Formula & Space group & Case & Theory & Average volume per atom [Å³ per atom] & measured \\
\hline
ScN & P6₃/mmc & - & PBE & 13.6 & ScN (Fm-3m): volume 11.46 Å³/atom (diffraction) \\
RuVO₄ & Cmmm & +1.5% biaxial strain in the (001) plane & PET-OMAD-S (machine-learned potential) & 10.1 & - \\